Computed values

Crystal  Space group  Functional  Atomic volume [Å³/atom]  measured
C₃₀H₁₈  P2₁/c, no. 14  HSE06+D3  9.4  volume = 9.30 Å³/atom (100 K, diffraction)
CoCl3  C2/m  rev-vdW-DF2  19.8  -